{"compound": "TaNbAsSb", "space_group": "Imm2, No. 44", "system": "at 7.5 GPa", "method": "SevenNet-0 (machine-learned potential)", "remark": "doubtful: it relaxed to a cell whose proportions differ from the given one's by over 8%", "atomic volume [Å3/atom]": 18.8}
{"compound": "fcc Ir", "space_group": "Fm-3m", "method": "r2SCAN", "mean density of states in a window of roughly ±0.2 eV centred on EF [states/eV per atom]": 0.882, "mean Fermi speed [10⁵ m/s]": 8.154, "G_VRH [GPa]": 235.8, "Hill-averaged Young's modulus [GPa]": 586.1, "second-order elastic constant C11 [GPa]": 637.3, "second-order elastic constant C12 [GPa]": 251.4, "lab value": "shear modulus = 214 GPa, Young's modulus = 527 GPa (dynamic), C11 = 580 GPa (fcc, 298 K), C12 = 242 GPa (single crystal, 300 K)"}
{"compound": "GaAl2As3", "space_group": "P3m1, No. 156", "method": "PBEsol", "unit cell dimension a [angstrom]": 4.014, "c-axis length [angstrom]": 9.827, "calculated density [g cm⁻³]": 4.221, "mean nearest-neighbor separation [angstrom]": 2.456}
{"compound": "La5YO9", "space_group": "P3m1, No. 156", "system": "+1.2% (0001) biaxial strain", "method": "PBE", "atomic volume [Å3/atom]": 16.3}
{"compound": "ordered Sn0.5Ge0.5", "space_group": "R-3m, No. 166", "system": "+1% (0001) biaxial strain", "method": "PBEsol", "mean density of states in a window of roughly ±0.2 eV centred on EF [states/eV per atom]": 0.189, "mean Fermi speed [10⁵ m/s]": 5.214, "strain energy per atom [meV atom⁻¹]": 1.559, "average in-plane normal stress (+ tensile, − compressive) [GPa]": 0.898}
{"compound": "Sc3GaN4", "space_group": "Pm", "system": "on the lattice of In3GaN4", "method": "PET-MAD-S 1.6 (machine-learned potential)", "remark": "without LO-TO splitting", "ω_max(Γ) [1/cm]": 605}
{"compound": "CoNi2Cu", "space_group": "C2/m, No. 12", "method": "EAM (force field)", "atomic volume [Å3/atom]": 11.2}
{"compound": "ScLuAl2O6", "space_group": "P-3m1, No. 164", "method": "PBE", "electron effective mass [m_0]": 0.40}
{"compound": "ordered Mg0.5Zn0.5O", "space_group": "P4/mmm, No. 123", "system": "uniaxial strain ε = -4.5% along [100]", "method": "PBE+D3", "strain energy per atom [meV atom⁻¹]": 17.22, "uniaxial stress σ (positive in tension) [GPa]": -13.03}
{"compound": "MnVSi2", "space_group": "P2_1, No. 4", "system": "uniaxial strain ε = -3.6% along [010]", "method": "PBEsol", "unit cell dimension a [angstrom]": 4.621, "unit cell dimension b [angstrom]": 4.423, "c-axis length [angstrom]": 4.626, "calculated density [g cm⁻³]": 5.694, "mean nearest-neighbor separation [angstrom]": 2.298, "minimum distance from Si to its nearest neighbors [angstrom]": 2.231}
{"compound": "magnesium monosulfide (MgS)", "space_group": "R3m, No. 160", "method": "PBEsol", "atomic volume [Å3/atom]": 23.1, "lab value": "MgS (Fm-3m): volume = 17.61 Å³/atom (diffraction)"}
{"compound": "TaNbO5", "space_group": "P2/m, No. 10", "system": "(001) biaxial strain, ε∥ = +2.25%, ε⊥ = 0", "method": "HSE06@PBE", "calculated Eg (direct) [eV]": 4.439}